DFT results

LaF3 (space group P63/mmc), uniaxial strain ∥ [0001]: +1%; GW (G0W0@PBEsol); calculated electronic band gap 10.68 eV; vs measured: unstrained LaF3 (P-3c1): band gap = 11.2 eV (at an unstated temperature)
ZnIr3V2 (space group P4/mmm); PBEsol; D(E) averaged from about 0.4 eV below to about 0.4 eV above EF 0.849 states/eV per atom
V7Ir (space group I4/mmm); MVS; D(E) averaged from about 0.2 eV below to about 0.2 eV above EF 0.879 states/eV per atom
Cd3MgSeTe3 (space group P3m1); PBEsol+D3(BJ); calculated lowest direct bandgap 0.537 eV